Simulation summary

## La₂SeF₂Cl₂ [No. 166], +2.4% uniaxial deformation along [1-100]
optB88-vdW results
calculated E_gap: 2.59 eV

## InGaAsSb [No. 25], uniaxially strained by -4.5% along [100], zero transverse strain
GGA-PBEsol results
calculated E_gap: 0.00 eV

## Sn7Ge [Cm], at 6 GPa
r²SCAN results
calculated E_gap: 0.00 eV

## Ta₂CB [No. 164]
HSEsol+SOC results
calculated E_gap: 0.00 eV

## MoB [I41/amd]
HSE12 results
calculated E_gap: 0.00 eV
observed: band gap = 0 eV (α, metallic, no gap)

## CsRb₂BiF₆ [No. 146]
rMS-RPBEl results
calculated E_gap: 5.22 eV

## La₂Sc₃P₄As [No. 44], +2.4% biaxial (010) strain at constant perpendicular cell length
SCAN results
calculated E_gap: 0.00 eV

## Cs4H4S2TeSe [Cm]
evGW0@r2SCAN results
calculated E_gap: 5.32 eV

## VClBr₃ [No. 31]
HSE06+D3(BJ) results
calculated E_gap: 1.92 eV

## NaAg₄Br₅ [No. 139], ε_biax = -0.8% in the (001) plane
r²SCAN results
calculated E_gap: 1.44 eV

## LaGe [Pnma]
HSE06 results
calculated E_gap: 0.00 eV
observed: band gap = 0 eV (a metal, no gap)

## dibarium stannate (Ba₂SnO₄) [No. 11], under an applied pressure of 4 GPa
vdW-DF3-opt1 results
calculated E_gap: 2.95 eV

## CdZn₃SeS₂Te [No. 8]
HSE06 results
calculated E_gap: 1.27 eV

## Cd₂Pb₂SeS₃ [No. 5]
GGA-PBEsol results
calculated E_gap: 0.23 eV

## ZrTa₂NbSi₂ [No. 8]
LDA results
calculated E_gap: 0.00 eV

## Cs₂ZnF₅ [No. 123], ε_biax = +2% in the (001) plane
WC results
calculated E_gap: 0.00 eV